Computed values

Task: estimate the SCAN result for Sb (P4/mmm).
Answer: volume 29.1 Å³/atom
As measured, Sb (R-3m) has a volume of 30.20 Å³/atom (diffraction).

Task: estimate the DFT (LDA) result for ordered Ga$_{0.5}$Al$_{0.5}$P (P3m1) (remark: without LO-TO splitting).
Answer: top optical phonon 442 cm-1